Computed values

When MgTlSb (Pnma) is calculated with r²SCAN+rVV10, the bulk modulus B<sub>0</sub> is 37 GPa.
We ran r²SCAN+rVV10 on AgZn2InTe4 (I-42m) and found that its bulk modulus B<sub>0</sub> is 48 GPa.
We ran r²SCAN on Zn<sub>2</sub>Ag<sub>3</sub>Mg (#123) and found that its bulk modulus B<sub>0</sub> is 91 GPa.
When Ca3Zn8Al3 (Immm) is calculated with r²SCAN, the bulk modulus B<sub>0</sub> is 65 GPa.
When Rh<sub>8</sub>Co (#139) is calculated with r²SCAN, the bulk modulus B<sub>0</sub> is 267 GPa.
When Nb2Ni2Ir (P4/mbm) is calculated with r²SCAN, the bulk modulus B<sub>0</sub> is 253 GPa.
We ran r²SCAN on LaAuZn11 (C2/m) and found that its bulk modulus B<sub>0</sub> is 93 GPa.
We ran r²SCAN on Pr<sub>2</sub>CuO<sub>4</sub> (praseodymium cuprate) (#64) and found that its bulk modulus B<sub>0</sub> is 142 GPa. Experiment gives Pr2CuO4 (I4/mmm) a bulk modulus of 165 GPa (powder, 30 K, X-ray diffraction under pressure).
We ran r²SCAN+U on InMn<sub>2</sub>O<sub>5</sub> (#55) and found that its bulk modulus B<sub>0</sub> is 159 GPa.
We ran r²SCAN on Sr2Pd4Zn3Ge (P-4m2) and found that its bulk modulus B<sub>0</sub> is 84 GPa.
When Mo<sub>2</sub>Sm<sub>2</sub>O<sub>7</sub> (#88) is calculated with r²SCAN+U, the bulk modulus B<sub>0</sub> is 195 GPa.
We ran r²SCAN+U on NiGa2O4 (P4122) and found that its bulk modulus B<sub>0</sub> is 213 GPa.
We ran r²SCAN on AuNb<sub>3</sub>Ta<sub>4</sub> (#47) and found that its bulk modulus B<sub>0</sub> is 197 GPa.
When SnZnSr (#194) is calculated with r²SCAN, the bulk modulus B<sub>0</sub> is 43 GPa.
We ran r²SCAN+rVV10 on Sr5YS6 (C2/m) and found that its bulk modulus B<sub>0</sub> is 61 GPa.
When Pd<sub>2</sub>TlSe<sub>3</sub> (#164) is calculated with r²SCAN, the bulk modulus B<sub>0</sub> is 31 GPa.
When AgMgSc<sub>3</sub> (#63) is calculated with r²SCAN, the bulk modulus B<sub>0</sub> is 63 GPa.
We ran r²SCAN on RuCa<sub>3</sub>N<sub>3</sub> (#63) and found that its bulk modulus B<sub>0</sub> is 95 GPa.
We ran r²SCAN on In<sub>3</sub>Co<sub>2</sub>Ti<sub>3</sub> (#189) and found that its bulk modulus B<sub>0</sub> is 122 GPa.
When Pt<sub>3</sub>RuY<sub>4</sub> (#123) is calculated with r²SCAN, the bulk modulus B<sub>0</sub> is 121 GPa.
When Al<sub>6</sub>RhSi<sub>2</sub> (#189) is calculated with r²SCAN, the bulk modulus B<sub>0</sub> is 107 GPa.
When TiHf<sub>3</sub>N (#221) is calculated with r²SCAN, the bulk modulus B<sub>0</sub> is 155 GPa.
When PdSmAs (#186) is calculated with r²SCAN, the bulk modulus B<sub>0</sub> is 106 GPa.
We ran r²SCAN on In<sub>5</sub>RhY (#123) and found that its bulk modulus B<sub>0</sub> is 79 GPa.